First-principles data

Formula & Space group & Theory & Result & experiment \\
\hline
ZrOSe & P2$_{1}$3, No. 198 & DFT-HSE06 & calculated lowest direct bandgap 3.62 eV & - \\
calcium orthostannate & Pbam, No. 55 & DFT-r2SCAN & r2SCAN phonon thermal conductivity in the a direction at 300 K from Boltzmann transport theory 8.68 W m⁻¹ K⁻¹; κ$_{lat}$,b (300 K, BTE, r2SCAN) 8.77 W m⁻¹ K⁻¹; lattice thermal conductivity along the c axis at 300 K (BTE, r2SCAN) 16.96 W m⁻¹ K⁻¹; κ-weighted median phonon MFP (r2SCAN, BTE, 300 K) 33.5 nm; isotope-pure κ$_{ph}$ at T = 300 K, averaged over directions (BTE, r2SCAN) 11.66 W m⁻¹ K⁻¹; four-phonon contribution to the total scattering rate of heat-carrying phonons at 300 K (BTE, r2SCAN) 5.5 % & - \\
cavoite (CaV$_{3}$O$_{7}$) & - & r²SCAN+DMFT at 600 K with no U on the anions, paramagnetic, at long wavelengths & long-wavelength refractive index from DMFT 2.113 & - \\
antifluorite silver(I) telluride & - & r²SCAN+rVV10 & E$_{f}$ 0.0 eV atom⁻¹ & Ag2Te (P21/c): formation enthalpy = -37.3 kJ/mol, or -0.129 eV per atom \\